crystal & space group & functional & volume per atom [Å^3/atom] & lab value \\
\hline
ordered In$_{0.5}$Ga$_{0.5}$SiS & No. 11 & HSE & 24.4 & - \\
hexagonal OsB & - & r²SCAN+rVV10 & 10.3 & - \\
Li2VO3 & C2/m & r²SCAN+U & 8.5 & - \\
Fe$_2$N & No. 2 & r²SCAN & 10.2 & Fe2N (P-31m): volume = 9.75 Å³/atom (diffraction) \\
Tl3TaSe2 & P-6m2 & r²SCAN+rVV10 & 24.7 & - \\
Li$_8$GeO$_6$ & No. 148 & HSE & 7.9 & Li8GeO6 (P63cm): volume = 9.37 Å³/atom (diffraction) \\
Zr$_2$CoIrBi$_2$ & No. 115 & r²SCAN+rVV10 & 20.9 & - \\
RbAg(IO3)4 & P1 & r²SCAN & 17.1 & - \\